{"formula": "trigonal Se", "sg": "P3121", "case": "+1% uniaxial strain along [11-20]", "xc": "PBE+D3(BJ)", "remark": "doubtful: it relaxed to a cell whose proportions differ from the given one's by over 8%", "volume [Å³/atom]": 24.6, "expt.": "unstrained Se (P3221): volume 27.10 Å³/atom (diffraction)"}
{"formula": "ordered MnS0.5Se0.5", "sg": "P3m1", "xc": "PET-OMat-S (machine-learned potential)", "remark": "not the ground state", "volume [Å³/atom]": 24.3}
{"formula": "In2SbBr", "sg": "P-6m2", "xc": "rev-vdW-DF2", "volume [Å³/atom]": 40.6}
{"formula": "As2O5 (arsenic(V) oxide)", "sg": "Fdd2", "case": "-2.4% isotropic strain within the (100) plane", "xc": "DFT (PBEsol)", "volume [Å³/atom]": 15.0, "expt.": "unstrained As2O5 (P212121): volume 12.07 Å³/atom (diffraction)"}
{"formula": "Al2CS", "sg": "R3m", "xc": "DFT (PBE)", "volume [Å³/atom]": 15.8}
{"formula": "ordered HgS0.8Se0.2", "sg": "I-4m2", "xc": "PET-MAD-S 1.6 (machine-learned potential)", "volume [Å³/atom]": 26.8}
{"formula": "YNi2Si2", "sg": "I4/mmm", "xc": "PET-MAD-S 1.6 (machine-learned potential)", "volume [Å³/atom]": 14.8, "expt.": "volume 14.97 Å³/atom (diffraction)"}
{"formula": "defect chalcopyrite zinc indium selenide", "xc": "DFT (PBE)", "volume [Å³/atom]": 28.4, "expt.": "volume 26.60 Å³/atom (diffraction)"}
{"formula": "NbP (niobium phosphide)", "sg": "I41md", "xc": "DFT (PBE)", "volume [Å³/atom]": 16.1}
{"formula": "zinc-blende indium arsenide", "case": "-2% isotropic strain within the (001) plane", "xc": "PBE+D3(BJ)", "volume [Å³/atom]": 28.1, "expt.": "unstrained InAs (F-43m): volume 27.79 Å³/atom (diffraction)"}
{"formula": "ordered Sn0.0625Si0.4375Ge0.5", "sg": "Cm", "case": "+2.4% isotropic strain within the (100) plane", "xc": "MACE-MPA-0 (machine-learned potential)", "volume [Å³/atom]": 23.3}
{"formula": "Ba2ZrSnO6", "sg": "P4/mmm", "xc": "DFT (PBE)", "volume [Å³/atom]": 15.2}